First-principles data

Ga3 O4 (Fd-3m, No. 227) by GGA-PBEsol -> density of states within about 0.4 eV of the Fermi level 0.208 states/eV per atom
Hf2 Mo1 N6 Zr3 (Cm, No. 8), under biaxial strain of -1.5% in the (100) plane by GGA-PBE -> density of states within about 0.4 eV of the Fermi level 0.359 states/eV per atom, energy relative to the unstrained cell 8.154 meV/atom, mean in-plane stress, positive in tension -7.486 GPa
ordered PdSe0.75S1.25 (R3, No. 146) by r²SCAN -> density of states within about 0.4 eV of the Fermi level 0.564 states/eV per atom
Nb1 Re1 S8 Ti1 W1 (Pmm2, No. 25) by PBE+D3(BJ) -> density of states within about 0.4 eV of the Fermi level 0.474 states/eV per atom
C3 N5 Nb8 (Amm2, No. 38), +2.25% uniaxial deformation along [010] by DFT-LDA -> density of states within about 0.4 eV of the Fermi level 0.430 states/eV per atom
Ge8 Si3 Sn3 (Cm, No. 8), +0.75% uniaxial deformation along [001] by GGA-PBE -> density of states within about 0.4 eV of the Fermi level 0.086 states/eV per atom, energy relative to the unstrained cell 0.319 meV/atom, uniaxial stress, positive in tension 0.563 GPa
O8 Pb1 Ru3 (C2/m, No. 12), -2% uniaxial deformation along [001] by WC -> density of states within about 0.4 eV of the Fermi level 0.587 states/eV per atom
NiS (Fm-3m), +4.5% uniaxial strain along [111], other dimensions held by DFT-LDA -> density of states within about 0.4 eV of the Fermi level 0.832 states/eV per atom, largest spin moment on one atom 0.000 μB; vs experiment: unstrained NiS (P63/mmc): ordered moment = 1.45 μB (powder, for Ni, 4.2 K, neutron diffraction)
Zr4AlC3 (P63/mmc) by GGA-PBE -> density of states within about 0.4 eV of the Fermi level 0.264 states/eV per atom
Bi1 Zn1 (Pbca, No. 61) by DFT-LDA -> density of states within about 0.4 eV of the Fermi level 0.134 states/eV per atom
O8 W3 (Cmmm, No. 65), biaxially strained by +1.5% in the (001) plane, cell otherwise fixed by AM05 (remark: doubtful) -> density of states within about 0.4 eV of the Fermi level 0.326 states/eV per atom
Ta3Nb3C2N4 (Cm), at 7.5 GPa by GGA-PBEsol -> density of states within about 0.4 eV of the Fermi level 0.326 states/eV per atom